DFT results

[PET-OMat-S (machine-learned potential)] Au3In4Sn2 intermetallic (space group P-3m1), +2.25% uniaxial deformation along [0001]: energy relative to the unstrained cell = 1.421 meV/atom, uniaxial stress, positive in tension = 0.795 GPa
[MS2] TaSiC2 (space group P63mc): density of states within about 0.2 eV of the Fermi level = 0.349 states/eV per atom
[PET-MAD-S 1.6 (machine-learned potential)] WZ InP, pressurized to 1 GPa (remark: without LO-TO splitting): top optical phonon = 329 cm⁻¹ [measured: InP (zinc blende (B3), F-43m) at ambient pressure: highest zone-centre phonon 306.9 cm⁻¹ (confocal micro-Raman)]
[DFT (PBE)] MnCo7 (space group P4/mmm): density of states within about 0.2 eV of the Fermi level = 1.410 states/eV per atom, spin polarisation near the Fermi level = -27.22 %, largest spin moment on one atom = 1.671 μB
[DFT (PBE)] ordered Ta0.25Nb0.75As0.5P0.5 (space group Cm): lattice constant a = 12.08 Å, lattice constant b = 3.403 Å, lattice constant c = 6.824 Å, density = 8.280 g/cm³, mean distance to the nearest neighbour = 2.561 Å, β of the conventional cell = 106.2 °
[DFT (PBEsol)] VPt3 intermetallic (space group Pm-3m): net moment = 0.3 μB per atom [measured: saturation moment per atom 0.025 μB (4.2 K, high-field magnetization to 150 kOe)]
[LAK] TiPtS4 (titanium platinum sulfide) (space group P2/m): hole mass (harmonic mean over directions) = 0.600 m_e
[DFT (PBE)] ordered Hf0.75Zr0.25O2 (space group Pmm2), -1.6% (001) biaxial strain: lattice constant a = 3.540 Å, lattice constant b = 7.078 Å, lattice constant c = 5.280 Å, density = 9.471 g/cm³, mean distance to the nearest neighbour = 2.050 Å, shortest distance from Zr to its first shell of neighbours = 2.060 Å